DFT results

ordered Sn₀.₁₂₅Si₀.₈₇₅C (space group P3m1)
functional: HSEsol
calculated E_g^dir: 3.443 eV

ordered AlP₀.₇₅As₀.₂₅ (space group R3m)
functional: WC
conduction-band effective mass: 0.32 m_0

rutile MgF₂ (space group P4₂/mnm), -2.4% (001) biaxial strain
functional: PBE+D3
average volume per atom: 11 Å³/atom
observed: unstrained MgF2 (P42/mnm): volume = 10.87 Å³/atom (diffraction)

Al₃AsSb₂ (space group I4̄m2)
functional: SCAN
calculated E_g^dir: 1.212 eV

beta-Si3N4 (space group P63/m)
functional: DFT (r2SCAN)
remark: doubtful: it includes the strain energy of another functional's geometry
ΔE_f: -1.3 eV atom⁻¹
observed: formation enthalpy = -828 kJ/mol (powder, 298.15 K, fluorine combustion calorimetry)

PtSSe, 2D sheet
functional: LDA+SOC
calculated E_g^dir: 1.437 eV

NaCl-type NaI
functional: DFT-LDA
Poisson's ratio (Voigt–Reuss–Hill average): 0.259
polycrystalline longitudinal sound velocity: 3.039 km/s
polycrystalline shear wave velocity: 1.733 km/s
Debye temperature from elastic wave velocities: 182.3 K
observed: Poisson's ratio = 0.28, longitudinal speed of sound = 2.731 km/s (NaCl structure, polycrystal, derived from elastic constants and density, VRH average), transverse speed of sound = 1.518 km/s (NaCl structure, polycrystal, derived from elastic constants and density, VRH average), Debye temperature = 165 K (calorimetric)

ordered WSnS₁.₅Se₂.₅ (space group P3m1)
functional: PBE+D3(BJ)
DOS within ~0.4 eV of E_F: 0.208 states/eV per atom

ordered Si₂.₅Ge₀.₅C₂ (space group Cm), +1.6% (001) biaxial strain
functional: DFT (PBEsol)
remark: doubtful
strain energy: 5.632 meV/atom

wurtzite InSb, initialized in the wurtzite phase
functional: PBE+D4
remark: doubtful
Hill-averaged shear modulus G_H: 18.03 GPa
VRH-averaged elastic modulus E: 47.32 GPa
C11: 67.36 GPa
C12: 34.47 GPa
C13: 22.53 GPa
C33: 84.78 GPa
observed: InSb (zincblende, F-43m): shear modulus = 24.2 GPa (isotropic polycrystal average), Young's modulus = 61.9 GPa (isotropic polycrystal average)

ordered HfSn₀.₅Si₀.₅O₄ (space group I4̄m2)
functional: DFT (PBEsol)
min. optical phonon freq. at Γ (imag. as negative): 53.12 cm-1
mean electronic dielectric constant ε_∞: 4.378
long-wavelength index of refraction (isotropic average): 2.092
refractive index difference n_e − n_o: 0.128

Na₄MgTe₂Cl₂ (space group I4/mmm), uniaxial strain ∥ [110]: -2.25%, transverse dimensions constant
functional: DFT-LDA
calculated E_g^dir: 1.075 eV

rhombohedral perovskite BiAlO₃, under 2.5 GPa pressure
functional: r²SCAN+rVV10
average volume per atom: 11 Å³/atom

Be₄La₂YScO₁₀ (space group P1), uniaxial strain ε = -1% along [001]
functional: PET-OMat-S (machine-learned potential)
average volume per atom: 11 Å³/atom

Ag₉InSn₂ (space group P6̄m2)
functional: optB88-vdW
DOS within ~0.4 eV of E_F: 0.312 states/eV per atom

NiWO4 (space group P2/c), spins alternating (100) planes
functional: DFT (r2SCAN)
average volume per atom: 11 Å³/atom
observed: NiWO4 (P2/c): volume = 10.65 Å³/atom (diffraction)